Formula & Space group & Functional & Highest mode slope [cm-1/GPa] & Highest mode Gruneisen parameter & Least Gruneisen parameter of modes from 50 cm-1 & Bulk modulus [GPa] & experiment \\
\hline
MnP-type RhSb & - & r²SCAN & 2.5 & 1.70 & 0.9 & 145 & - \\
MnP-type PdSi & Pnma & r²SCAN & 3.3 & 1.42 & 1.24 & 162 & - \\
Te2V & C2/m & r2SCAN+rVV10 & 5.8 & 0.73 & 0.4 & 35 & - \\
CFLaO3 & P-62m & r²SCAN & 4.9 & 0.38 & -2.5 & 112 & CFLaO3 (hexagonal bastnäsite, P-62c): bulk modulus = 105 GPa (single crystal, 300 K, single-crystal XRD in diamond anvil cell) \\
CaF6Sn2 & P-1 & r2SCAN+rVV10 & 3.4 & 0.19 & -0.17 & 27 & - \\
rhodonite (MnO3Si) & P-1 & r2SCAN+U & 1.6 & 0.15 & -0.6 & 101 & MnO3Si (clinopyroxene P21/c): bulk modulus = 102 GPa \\
Cu3PS4 & I-42m & r²SCAN & 6.9 & 1.31 & -0.1 & 89 & - \\
Co3Fe2Mn & P4/mmm & r²SCAN & 2.4 & 1.49 & 1.4 & 205 & - \\